At the r2SCAN level, a (112) slab of orthorhombic perovskite HfSrO3 in Pnma, no. 62 shows an E_surf of 1.4 J/m².
At the r2SCAN level, ordered GaSb0.125As0.875 in F-43m, no. 216 shows a hydrogenic donor binding energy of 2.9 meV, an orbit radius of a donor electron in the hydrogenic model of 174.0 Å and a static dielectric constant for point-charge screening of 14.4.
According to DD-r2SCANH with spin-orbit coupling, BaLuAgSe3 in Cmcm has an excess of the smallest direct bandgap over the fundamental bandgap at the DD-r2SCANH level of 0.30 eV.
According to r2SCAN, Ta5Y6C11 in R-3m, no. 166 (remark: the magnetic order is undecided) has a maximum local moment m_max of 0.41 Bohr magnetons, a net magnetization of 0.00 T, an absolute DOS spin polarization at E_F of 0.00 % and an energy by which FM order is favored over the best competing order of -1 meV per magnetic atom.
At the r2SCAN level, an isolated Na solute atom in AlB2-type MgB2 shows a solution energy of Na on the Mg site of 1.43 eV, an E_sol(Na_Mg) at the solubility limit of 1.43 eV, a Na_Mg defect relaxation volume ΔV_rel of 2.8 Å^3 and an E_b(Na_Mg–vacancy) of 0.18 eV.
According to r2SCAN, HfTiC2 in P4/mmm has a bulk modulus B_0 of 247 GPa.
At the r2SCAN level, a (102) slab of GaScO3 in Pnma, no. 62 (against: SiC) (remark: about 0.6 eV less on a face of like energy) shows a semilocal IP of 7.77 eV and an electron affinity (semilocal DFT) of 2.57 eV.
According to the Bethe-Salpeter equation (on r2SCAN's bands), B6O3N4 in P63/m, no. 176 (gap: G0W0) has a S_1 exciton binding energy (BSE) of 1.150 eV, an energy of the first bright exciton relative to the lowest singlet exciton of 107 meV, an energy of the first non-dark singlet exciton relative to the lowest singlet of 107 meV, a first bright exciton's total oscillator strength of 20.15 per nm³, a lowest bright exciton oscillator strength for optimally polarised light of 30.2 per nm³ and an E(S_1) − E(T_1) of 175.2 meV.
According to r2SCAN+rVV10, CuPdBa in P63/mmc, no. 194 has a formation enthalpy of -0.3 eV atom⁻¹.
At the HSE06 level, AlBeAg3Si4O12 in Cc, no. 9 shows a net magnetization of 0.0 μB per atom.
At the r2SCAN+rVV10 level, ThO in Fm-3m, no. 225 shows a formation enthalpy of -2.9 eV atom⁻¹.
According to r2SCAN, a (201) slab of NbTi3N4 in Cmmm, no. 65 has an E_vac − E_F of 2.8 eV.
At the r2SCAN level, Sc2CaO4 in Cmcm, no. 63 shows an average volume per atom of 12 A^3/atom. As measured, Sc2CaO4 (Pnma) has a volume of 11.80 Å³/atom (diffraction).
At the a learned potential, on slabs that it relaxed and DFT didn't level, ScNiMg5LiO8 in P4/mmm, no. 123 (face: (0 0 1)) shows an area-weighted surface energy of the Wulff shape (MLIP-relaxed slabs, no DFT relaxation) of 1.30 J/m², a Wulff area fraction of the main facet family from slabs relaxed with a machine-learning potential but not with DFT of 38 %, a flatness of the Wulff polyhedron based on surface slabs relaxed only with a machine-learned force field of 1.45, an elongation of the Wulff polyhedron based on surface slabs relaxed by a machine-learned force field instead of DFT of 1, a sphericity of the equilibrium crystal shape from slabs relaxed with a machine-learning potential rather than DFT of 0.83 and an area fraction of {001} facets in the Wulff shape (MLIP-relaxed slabs, no DFT relaxation) of 38 %.
According to r2SCAN+rVV10, a (310) slab of GeS2 in Ibam, no. 72 has an E_surf of 0.1 J/m².
At the r2SCAN level, BiSrBaLiSe in P63mc, no. 186 shows an average volume per atom of 32 A^3/atom.
At the r2SCAN+U level, Gd16Ti15O48B in P1, no. 1 shows a net magnetization of 1.2 μB per atom.
According to r2SCAN, a (110) slab of perovskite NiCaH3 has an E_ads(H) from r2SCAN of -0.71 eV.
According to r2SCAN, Al3CdLiAs4 in P-43m, no. 215 has a G of 38 GPa and an elastic modulus of 95 GPa.
According to r2SCAN+rVV10, SrTe2 in I4/mcm, no. 140 has an average volume per atom of 34 A^3/atom.
According to r2SCAN, SrZrO3 in R-3 has a G of 52 GPa and an elastic modulus of 137 GPa. Measurements on SrZrO3 (perovskite, Pnma) find a Young's modulus of 170 GPa.
At the r2SCAN level, ordered Hf2.25Ti2.75Si3 in P-62m, no. 189 shows an average volume per atom of 17 A^3/atom.
According to r2SCAN+rVV10, a (311) slab of Ga7Cs3Si6Sb4 in F-43m, no. 216 (remark: may be polar) has an E_surf of 0.7 J/m².
According to r2SCAN+rVV10, Au2BaSiSe4 in I222, no. 23 has an average volume per atom of 27 A^3/atom.